DFT results

We ran PBE on Mg in R-3m and found that its mean density of states in a window of roughly ±0.2 eV centred on E_F is 0.399 states/eV per atom and its energy relative to hcp is 5.21 meV per atom.
When Zn2Al3 in C2/m is calculated with PBEsol, the mean density of states in a window of roughly ±0.2 eV centred on E_F is 0.355 states/eV per atom.
When α-Ti in P63/mmc is calculated with PBE+SOC, the mean density of states in a window of roughly ±0.2 eV centred on E_F is 1.100 states/eV per atom and the mean Fermi speed is 2.676 10⁵ m/s.
When 1T-PtSe2 in P-3m1 is calculated with LDA (remark: doubtful), the mean density of states in a window of roughly ±0.2 eV centred on E_F is 0.248 states/eV per atom and the mean Fermi speed is 4.410 10⁵ m/s.
We ran PBE on TiNbAlC in P-3m1 (+1.5% (0001) biaxial strain) and found that its mean density of states in a window of roughly ±0.2 eV centred on E_F is 0.323 states/eV per atom.
When SbBN2 in R3m (-2.4% (0001) biaxial strain) is calculated with LDA, the mean density of states in a window of roughly ±0.2 eV centred on E_F is 0.201 states/eV per atom, the mean Fermi speed is 5.573 10⁵ m/s, the E_strained − E_unstrained is 21.03 meV per atom and the mean in-plane normal stress in the tension-positive convention is -14.20 GPa.
When CoNi3GeSi3 in Pm is calculated with LDA, the mean density of states in a window of roughly ±0.2 eV centred on E_F is 0.285 states/eV per atom.
Measurements on unstrained Ni0.5Pt0.5 (alloy, Fm-3m) find an ordered moment of 0.28 μB (for Ni, magnetic diffuse neutron scattering). We ran PBEsol on NiPt in R-3m (+2% (0001) biaxial strain) and found that its mean density of states in a window of roughly ±0.2 eV centred on E_F is 1.574 states/eV per atom, its mean Fermi speed is 3.098 10⁵ m/s, its spin polarization P close to the Fermi level is -68.47 % and its largest local spin magnetic moment μ_spin is 0.844 μB.